First-principles data

Calculations on Er3Ru2Ge2Si(010) (space group No. 63) with RPBE yield a ΔE_N (RPBE) of -1.14 eV.
With r²SCAN, we obtain for Sc3Ni8Si4 (space group No. 225) a compression modulus of 177 GPa.
Calculations on Cs3AuI2 (space group P4/mmm) with r²SCAN+rVV10 yield an electron effective mass for density of states calculations of 1.30 m_0, a valence-band DOS effective mass of 0.82 m_0, a minimum energy separation to the next conduction band for states near the CBM of 1.45 eV, an electron effective mass in the lightest direction of 0.49 m_0, a largest principal value of the conduction-band effective mass tensor of 2.87 m_0 and an energy of the lowest opposite-spin conduction state above the conduction band minimum of 0.00 eV.
With r²SCAN, we obtain for thallium(I) tellurite (Tl2TeO3) (space group No. 2) a magnetic moment per atom of 0.00 μB per atom.
Calculations on ZnInAlSnN4(210) (space group No. 7) with r²SCAN yield a γ_surf of 1.76 J m⁻².
With r²SCAN, we obtain for Sc2HfC2I (space group No. 194) a ρ of 7.05 g/cm³, an energy above the convex hull of competing phases of 39 meV/atom, a cohesive energy per atom of 6.09 eV atom⁻¹ and a total DOS at the Fermi energy of 0.25 per eV per atom.
With r²SCAN+rVV10, we obtain for ordered ScTe0.5S0.5(01-15) (space group No. 160) a γ_surf of 0.88 J m⁻².
With r²SCAN+rVV10, we obtain for Cu2ReCl6 (space group No. 148) a formation energy per atom of -0.80 eV atom⁻¹.
With r²SCAN+rVV10, we obtain for LiInSeS (space group No. 12) a magnetic moment per atom of 0.00 μB per atom.
With a hybrid's calculation of manganese's light (HSE06 ΔSCF on r²SCAN+U's structure, scaled to measurement), we obtain for SrAs2O6 (space group P-31m) (ion: Mn2+, site: Sr) a Mn²⁺ emission energy of 2.61 eV.
With r²SCAN+rVV10, we obtain for ordered LiTa0.5Nb0.5O2 (space group No. 38) a modulus of rigidity of 119 GPa and a Young's modulus of elasticity of 292 GPa.
With HSE, we obtain for LiNbO2 (space group R3m) a computed minimum direct energy gap of 2.45 eV and a computed energy gap including spin-orbit interaction of 2.39 eV.